BiAsS3, sheet / TPSS / calculated smallest direct gap 1.558 eV
BaSnO3 (barium tin oxide) (P63/mmc), constrained to the BaTiO3 lattice / DFT-PBEsol / calculated smallest direct gap 3.291 eV; vs observed: unstrained BaSnO3 (cubic perovskite, Pm-3m): smallest direct gap 3.57 eV (single crystal, 300 K, STEM-EELS)
HfF4 (P2/c) / HSEsol / calculated smallest direct gap 8.479 eV
Sb2Te3 (antimony tritelluride), sheet, +1% in-plane uniaxial strain perpendicular to the shortest lattice vector / HSE06@PBE / calculated smallest direct gap 1.154 eV
MgSnN2 (P3m1), at 4 GPa / DFT-HSE06 / calculated smallest direct gap 0.864 eV; vs observed: MgSnN2 (alloy, Fm-3m) at ambient pressure: band gap 2.3 eV
Au8O3S (P-42m), +1.6% biaxial strain in the (001) plane / HSE06@PBE / calculated smallest direct gap 1.495 eV
ScIn2AlO6 (R3), +2% uniaxial deformation along [0001], cell otherwise fixed / DFT-PBEsol / calculated smallest direct gap 2.534 eV
InS (indium monosulfide) (P-6m2), at p = 1.5 GPa / LDA (VWN) / calculated smallest direct gap 0.546 eV; vs observed: InS (β, orthorhombic) at ambient pressure: smallest direct gap 2.58 eV
ordered Sn0.75Ge0.25O2 (Cmmm), -3% uniaxial deformation along [001], cell otherwise fixed / HSE06@PBE / calculated smallest direct gap 2.784 eV
AgCo7O8 (R-3m) / PBE+U / calculated smallest direct gap 1.993 eV
Na6NP (P-6m2) / PBE0 / calculated smallest direct gap 0.963 eV
BaPbTi2O6 (P4/mmm) / PBEsol0 / calculated smallest direct gap 3.877 eV
HfO2 (hafnium dioxide) (P42/nmc) / GW (G0W0@LDA) / calculated smallest direct gap 6.531 eV; vs observed: HfO2 (monoclinic, P21/c): smallest direct gap 5.61 eV (powder, 300 K, diffuse reflectance)
W2Mo2S3Se5 (P3m1), at p = 4 GPa / PBE+D3(BJ) / calculated smallest direct gap 1.354 eV
ordered Si0.5Ge0.5 (Pmm2), (001) plane strained biaxially by +3% / B3LYP (remark: doubtful: the step to a band edge, which was taken from another method's bands, may not hold here) / calculated smallest direct gap 1.390 eV
LaYLu2O6 (Pm), +1% uniaxial strain along [100] / HSE06@PBE / calculated smallest direct gap 5.360 eV
LaSn2NbO6 (P4/mmm), on the lattice of LaPb2NbO6 / DFT-r2SCAN (remark: doubtful: the gap is so narrow that the bands may be crossed or inverted) / calculated smallest direct gap 0.130 eV
GaP (gallium(III) phosphide), constrained to the AlP lattice / HSE06@PBE / calculated smallest direct gap 2.440 eV; vs observed: unstrained GaP (F-43m): smallest direct gap 2.9 eV (300 K)
BaHBr (barium hydride bromide) (P4/nmm) / TPSS / calculated smallest direct gap 3.445 eV
ZrCl4 (zirconium(IV) chloride) (P2/c) / DFT-HSE06 / calculated smallest direct gap 4.889 eV
Ba2CaWS6 (I4/m), -3% biaxial strain in the (001) plane / HSE06@PBE (remark: doubtful: the step to a band edge, which was taken from another method's bands, may not hold here) / calculated smallest direct gap 1.115 eV
BN (boron nitride) (P-6m2) / GW (G0W0@PBE) / calculated smallest direct gap 6.168 eV; vs observed: BN (hexagonal (layered), P63/mmc): smallest direct gap 6.42 eV (film, 300 K, photocurrent excitation spectroscopy)
LaGaO3 (lanthanum gallate) (Imma), (010) plane strained biaxially by -0.75% / DFT-PBEsol / calculated smallest direct gap 3.677 eV; vs observed: unstrained LaGaO3 (orthorhombic perovskite, Pnma): band gap 4.4 eV
In4Ga3P3Sb4 (Cm), at p = 1.5 GPa / DFT (LDA) (remark: doubtful: the gap is so narrow that the bands may be crossed or inverted) / calculated smallest direct gap 0.120 eV
Os2P2NCl (Pc), ε_[010] = -2.25%, uniaxial / DFT (LDA) / calculated smallest direct gap 0.524 eV
ordered RuGe0.25Si0.75 (R3), (11-20) plane strained biaxially by +1.5% / DFT-PBE (remark: doubtful: the gap is so narrow that the bands may be crossed or inverted) / calculated smallest direct gap 0.259 eV
chalcopyrite AgAlSe2 (I-42d) / RPBE+D3 / calculated smallest direct gap 1.387 eV; vs observed: band gap 2.55 eV (chalcopyrite)
Ba2HfZrO6 (P4/mmm) / HSE06@PBE / calculated smallest direct gap 5.397 eV
3C-aluminum nitride, (111) plane strained biaxially by +2% / PBE0 / calculated smallest direct gap 5.569 eV; vs observed: AlN (F-43m): smallest direct gap 5.93 eV (film, spectroscopic ellipsometry)
AlB2P2As (Imm2), -3% uniaxial deformation along [010], cell otherwise fixed / HSE06@PBE / calculated smallest direct gap 1.160 eV
2H-tin(IV) sulfide / PBE0@PBE / calculated smallest direct gap 3.260 eV; vs observed: smallest direct gap 2.88 eV (CdI2 type, single crystal, forbidden direct transitions, optical absorption)
InGa3Se4 (P3m1) / HSE06@PBE / calculated smallest direct gap 1.196 eV